First-principles data

Formula  Space group  Method  Result  measured
LuCdAl  Imma  DFT-r2SCAN  atomic volume 20.9 A^3/atom  -
LiReO₄  Cmcm  r²SCAN+rVV10  mass density 5.57 g cm⁻³; ΔE vs. competing phases -135 meV atom⁻¹; E_coh 5.50 eV atom⁻¹  LiReO4 (P-1): density = 4.81 g/cm³
TaNi₃  I4/mmm  DFT-PBE  atomic volume 12.4 A^3/atom  TaNi3 (Pmmn): volume = 12.34 Å³/atom (diffraction)
LuCo2B2  I4/mmm  DFT-r2SCAN  calculated band gap Eg 0.00 eV  -